With r²SCAN, we obtain for ordered Cs0.4Rb0.6H (C2/m, no. 12) (remark: without LO-TO splitting) a top zone-centre optical mode of 818 1/cm.

With rVV10, we obtain for ordered Ta0.5Nb1.5Se (P4mm, no. 99) ((001) in-plane biaxial strain of -3%) (remark: without LO-TO splitting) a top zone-centre optical mode of 242 1/cm.

Calculations on CdI2-type HfS2 with PET-OMat-S+D3(BJ) (machine-learned potential) (remark: without LO-TO splitting) yield a top zone-centre optical mode of 334 1/cm. As measured, HfS2 (P-3m1) has a highest zone-centre phonon of 340.2 cm⁻¹ (1T, 300 K, Raman scattering).

Calculations on Ag2GaSn (P4/mmm) with GGA-PBEsol (remark: without LO-TO splitting) yield a top zone-centre optical mode of 146 1/cm.

With HSE06+D3(BJ), we obtain for ordered In1.5Al0.5S3 (Cm, no. 8) (sheared by +1.2% between the [100] and [010] axes) (remark: without LO-TO splitting) a top zone-centre optical mode of 556 1/cm.

Calculations on ordered GeSe0.5Te0.5 (R3m, no. 160) (under uniaxial strain of +3% in the [1-100] direction) with rVV10 (remark: without LO-TO splitting) yield a top zone-centre optical mode of 194 1/cm.

Calculations on NiPt2Au9 (C2/m, no. 12) ((001) in-plane biaxial strain of +3%) with EAM (force field) (remark: without LO-TO splitting) yield a top zone-centre optical mode of 186 1/cm.

Calculations on CoPt8 (I4/mmm, no. 139) with r²SCAN (remark: without LO-TO splitting) yield a top zone-centre optical mode of 188 1/cm.

Calculations on YScSn2 (Amm2, no. 38) with HSE (remark: without LO-TO splitting) yield a top zone-centre optical mode of 205 1/cm.

Calculations on ZrPtS2Se2 (C2/m, no. 12) with r2SCAN+rVV10 (remark: without LO-TO splitting) yield a top zone-centre optical mode of 322 1/cm.

With GGA-PBEsol, we obtain for ordered K0.5Rb0.5BiS2 (C2, no. 5) (remark: without LO-TO splitting) a top zone-centre optical mode of 279 1/cm.

With PET-OMAD-S (machine-learned potential), we obtain for Rb3NaAuICl2 (Pm, no. 6) (sheared by +1.5% between the [100] and [010] axes) (remark: without LO-TO splitting) a top zone-centre optical mode of 147 1/cm.

With PET-OMAD-S (machine-learned potential), we obtain for Au2AgZn (P4/mmm, no. 123) (P = 12 GPa) (remark: without LO-TO splitting) a top zone-centre optical mode of 215 1/cm.

With r²SCAN, we obtain for Al4PAs2Sb (R3m) (remark: without LO-TO splitting) a top zone-centre optical mode of 433 1/cm.

With HSE, we obtain for LiPtIn2 (Fm-3m) (remark: without LO-TO splitting) a top zone-centre optical mode of 311 1/cm.

With MACE-MPA-0 (machine-learned potential), we obtain for Mg2Zr2Cd (I4/mmm) (remark: without LO-TO splitting) a top zone-centre optical mode of 218 1/cm.